Computed values

[WC] Li4Cl3Br [Pm-3m], +2.4% biaxial strain in the (001) plane, other dimensions held: lowest optical phonon frequency at Γ (imaginary shown as negative) = 87.03 1/cm
[HISS] CrSiTe3 [R-3], +0.8% [1-100] uniaxial strain: largest atomic spin magnetic moment = 3.528 Bohr magnetons; vs measured: unstrained CrSiTe3 (layered rhombohedral, R-3): ordered moment = 2.86 μB (single crystal, for Cr, 2 K, dc magnetization)
[MACE-MPA-0 (machine-learned potential)] cadmium mercury zinc sulfide (CdHg2ZnS4) [Cm]: Hill shear modulus = 17.64 GPa, E_VRH = 47.59 GPa, highest Γ-point phonon frequency of the simulation cell = 286.7 1/cm, polycrystalline Poisson's ratio ν (Hill average) = 0.349, v_L (polycrystal) = 3.597 km s⁻¹, shear sound speed (polycrystalline) = 1.733 km s⁻¹
[PBEsol] Cd-La-Y compound CdLaY [Cmcm]: enthalpy of formation = -0.2 eV atom⁻¹